When wurtzite SiGe (P63mc) is calculated with GFN1-xTB (tight binding), the lowest zone-centre optic mode frequency (negative when imaginary) is 62.54 cm-1.
When hexagonal NbTa2C3 (P-6, no. 174) is calculated with revPBE, the volume per atom is 12.4 Å3/atom.
We ran GGA-PBEsol on cubic ordered Ta0.5Nb0.5 (Pm-3m, no. 221) (remark: without LO-TO splitting) and found that its ω_max(Γ) is 199 cm-1.
We ran DFT-LDA on monoclinic ordered TiSi0.75Ge0.25 (P2/m, no. 10) (-1.5% [100] uniaxial strain) and found that its DOS within ~0.2 eV of E_F is 0.534 states/eV per atom.
When trigonal C5Si (P3m1, no. 156) is calculated with r²SCAN, the density is 3.371 g/cm³, the mean nearest-neighbour (NN) spacing is 1.589 Å, the cell parameter a is 2.726 Å, the lattice constant c is 6.744 Å and the average C-site bond length (4 nearest neighbors) is 1.657 Å.
We ran GFN1-xTB (tight binding) on orthorhombic ordered Ge0.25Si0.75 (Pmn21, no. 31) (+1.5% equibiaxial strain in (001)) (remark: without LO-TO splitting) and found that its ω_max(Γ) is 428 cm-1. Measurements on Ge0.25Si0.75 (diamond-type random alloy, Fd-3m) find a highest zone-centre phonon of 502 cm⁻¹ (film, 300 K, Raman scattering).
When tetragonal SnMgO2 (P4mm, no. 99) is calculated with PBE+D3(BJ), the volume per atom is 17.1 Å3/atom.
When rhombohedral BiOF (bismuth oxyfluoride) (R-3m, no. 166) is calculated with WC, the computed minimum direct energy gap is 3.059 eV. In the lab, BiOF (matlockite (PbFCl) type, P4/nmm) shows a band gap of 3.6 eV.
We ran DFT-LDA on tetragonal Ga2CoRu (P4/mmm, no. 123) and found that its volume per atom is 12.2 Å3/atom.
We ran GGA-PBE on trigonal ordered Mg2Ge0.5Si0.5O4 (P3m1, no. 156) (+3% equibiaxial strain in (0001)) and found that its strain energy is 11.63 meV per atom and its average in-plane stress (tensile positive) is 5.621 GPa.
We ran GGA-PBEsol on rhombohedral InZnScO4 (R3m, no. 160) (+1% equibiaxial strain in (0001)) and found that its computed bandgap is 1.75 eV.
When B2 CoTi (Pm-3m, no. 221) is calculated with LAK (remark: doubtful: it includes the strain energy of another functional's geometry), the energy relative to the P-6m2 phase is -671.5 meV per atom.
We ran AM05 on hexagonal AuLuGe (P63mc, no. 186) (remark: doubtful) and found that its DOS within ~0.2 eV of E_F is 0.152 states/eV per atom.
When orthorhombic VNbP (Pnma, no. 62) is calculated with GGA-PBE, the cell parameter a is 6.443 Å, the b is 3.411 Å and the lattice constant c is 7.725 Å.
When zinc blende boron phosphide (F-43m, no. 216) (-1% [111] uniaxial strain) is calculated with PBE+D3(BJ), the volume per atom is 11.3 Å3/atom. Measurements on unstrained BP (F-43m) find a volume of 11.68 Å³/atom (diffraction).
When rhombohedral GaInO3 (R3c, no. 161) (+3% equibiaxial strain in (11-20)) is calculated with GGA-PBE, the cell parameter a is 5.420 Å, the lattice constant c is 14.47 Å, the density is 6.470 g/cm³, the mean nearest-neighbour (NN) spacing is 2.000 Å, the shortest O–X distance (X in the first shell) is 1.946 Å and the maximum first-shell O–neighbour separation r_max is 2.299 Å.
When orthorhombic Sb2Te3 (antimony telluride) (Immm, no. 71) is calculated with r²SCAN+D3(BJ), the DOS within ~0.2 eV of E_F is 0.606 states/eV per atom and the energy relative to the Pnma phase is 116.6 meV per atom.
When an isolated sheet of SnTiS2Se2 is calculated with GGA-PBE, the mean nearest-neighbour (NN) spacing is 2.523 Å, the z_max − z_min of the atomic positions is 3.198 Å, the cell parameter a is 3.565 Å, the b is 6.462 Å and the average Ti-site bond length (6 nearest neighbors) is 2.547 Å.
When monoclinic RhRu (C2, no. 5) (at p = 8 GPa) is calculated with GGA-PBEsol, the DOS within ~0.2 eV of E_F is 0.908 states/eV per atom.
When rhombohedral NbVLi2O6 (R3, no. 146) is calculated with GGA-PBEsol, the density is 4.238 g/cm³, the mean nearest-neighbour (NN) spacing is 1.845 Å, the cell parameter a is 5.044 Å, the lattice constant c is 13.54 Å and the average V-site bond length (6 nearest neighbors) is 1.907 Å.
We ran optB88-vdW on C (Fd-3m) and found that its volume per atom is 5.9 Å3/atom. In experiments on it, the volume is 5.67 Å³/atom (diffraction).
When InAuS3 (Cc) (+0.75% biaxial strain in the (001) plane) is calculated with AM05, the electron effective mass is 0.74 m_e.
When ScGe2GaTe5 (P3m1) is calculated with DFT-LDA (remark: doubtful: it includes the strain energy of another functional's geometry), the ΔE_f is -0.39 eV/atom.
When trigonal ordered Ga0.5Al0.5N (P3m1, no. 156) (P3m1 ordering, 12% unlike pairs) is calculated with DFT-LDA (remark: doubtful: it includes the strain energy of another functional's geometry), the ΔE_f is -1.29 eV/atom.
We ran HSE on cubic ordered Mg0.25Zn0.75O (P-43m, no. 215) and found that its computed bandgap is 2.93 eV. In experiments on Mg0.25Zn0.75O (alloy, P63mc), the band gap is 3.83 eV (film, optical absorption).
When Pb6SSe4Te (P-6m2) is calculated with r²SCAN, the computed minimum direct energy gap is 1.133 eV.
We ran GGA-PBE on 8H-ZnS (P63mc) (-0.5% biaxial strain in the (10-10) plane) and found that its hole effective mass (harmonic mean over directions) is 0.400 m_e, its strain energy is 0.579 meV per atom and its average in-plane stress (tensile positive) is -0.659 GPa. Experiment gives unstrained ZnS (wurtzite, P63mc) a hole mass of 0.6 m_e.
We ran WC on trigonal ordered Cd0.25Zn0.75S0.5Se0.5 (P3m1, no. 156) and found that its hole effective mass (harmonic mean over directions) is 0.318 m_e.
When tetragonal SnZnPbSe4 (I-4, no. 82) (-2% [001] uniaxial strain) is calculated with HSE06@PBE, the computed minimum direct energy gap is 1.841 eV.
We ran GGA-PBEsol on monoclinic In2AgNaS4 (C2/m, no. 12) (at p = 2 GPa) and found that its volume per atom is 19.5 Å3/atom.
We ran GW (G0W0@PBE) on 2H-tin disulfide (P-3m1, no. 164) and found that its computed bandgap is 2.13 eV. In experiments on it, the band gap is 2.34 eV (indirect absorption edge at 5-300 K).
We ran GGA-PBEsol on B20 RuGe (P213, no. 198) (-3% strain along the [110] axis, no transverse cell relaxation) (remark: doubtful: the gap is so narrow that the bands may be crossed or inverted) and found that its computed minimum direct energy gap is 0.165 eV. When unstrained RuGe (B20 cubic, P213) is measured, the band gap is 0.15 eV (ceramic, electrical resistivity).